orthorhombic Zn3O2Se (space group Imm2, orthorhombic) by MACE-MPA-0 (machine-learned potential) -> ΔEf -1.18 eV per atom
Ga4B2N3P3 (space group P3m1) by rev-vdW-DF2 -> V/N 13.4 A^3/atom
HfO2 (space group P42/nmc), +2.4% uniaxial strain along [001] by DFT-PBEsol -> mean ε_trans -0.245 %
CaCu5-type LaCo5, -0.75% biaxial strain in the (0001) plane by DFT-PBE -> electronic density of states near the Fermi level (within about 0.2 eV) 1.647 states/eV per atom, near-EF spin polarization -80.93 %, largest local spin magnetic moment μ_spin 1.483 μB, elastic strain energy 0.778 meV atom⁻¹, average in-plane normal stress (+ tensile, − compressive) -1.220 GPa; vs observed: unstrained LaCo5 (P6/mmm): ordered moment 1.76 μB (for Co, 293 K, time-of-flight neutron powder diffraction)
rhombohedral ZrTi2MoN4 (space group R3m, rhombohedral), at 3 GPa by DFT-PBE -> V/N 10.2 A^3/atom
ideal β-cristobalite germania by DFT (r2SCAN) -> ΔEf -1.65 eV per atom; vs observed: GeO2 (phase not stated): formation enthalpy -538 kJ/mol (298 K)
monoclinic FeCoB2 (space group P21/m, monoclinic), +1% uniaxial strain along [100] by DFT (LDA) -> electronic density of states near the Fermi level (within about 0.2 eV) 0.644 states/eV per atom, near-EF spin polarization -68.62 %, largest local spin magnetic moment μ_spin 1.195 μB
Cd2AsBr (space group P3m1), +0.5% biaxial strain in the (0001) plane by DFT-PBEsol -> lattice parameter a 4.465 Å, c lattice constant 7.102 Å, D_calc 5.141 g/cm3, mean nearest-neighbour (NN) spacing 2.633 Å, minimum distance from Cd to its nearest neighbors 2.539 Å, d_max from Cd to its first coordination shell 2.584 Å
trigonal WTiS2Se2 (space group P3m1, trigonal) by GFN1-xTB (tight binding) (remark: doubtful: it relaxed to a cell whose proportions differ from the given one's by over 8%) -> bulk modulus B 56 GPa
beta-magnesium arsenide by DFT-PBEsol -> ΔEf -0.61 eV per atom; vs observed: Mg3As2 (phase not stated): formation enthalpy -88.8 kcal/mol (298 K)
Zn2SSe (space group R3m) by Stillinger-Weber (force field) -> V/N 21.4 A^3/atom
orthorhombic ordered Pt2Ge0.5Si0.5 (space group Pmmn, orthorhombic) by DFT (r2SCAN) (remark: doubtful: it includes the strain energy of another functional's geometry) -> ΔEf -0.33 eV per atom
orthorhombic Gd3WB6Si (space group Cmcm, orthorhombic) by PBE+U -> total magnetic moment per atom 1.96 Bohr magnetons per atom
titanium mononitride, -1% uniaxial strain along [001] by SevenNet-l3i5 (machine-learned potential) -> V/N 9.6 A^3/atom; vs observed: unstrained TiN (Fm-3m): volume 9.51 Å³/atom (diffraction)
rhombohedral ordered Sn0.25Ge0.75Te (space group R-3m, rhombohedral), +2.4% biaxial strain in the (10-10) plane, other dimensions held by PET-OMat-S (machine-learned potential) -> elastic strain energy 10.21 meV atom⁻¹, average in-plane normal stress (+ tensile, − compressive) 2.290 GPa
tetragonal ordered Sc0.8In0.2N (space group I4/m, tetragonal), -2.4% biaxial strain in the (100) plane by DFT-PBE (remark: doubtful) -> elastic strain energy 18.25 meV atom⁻¹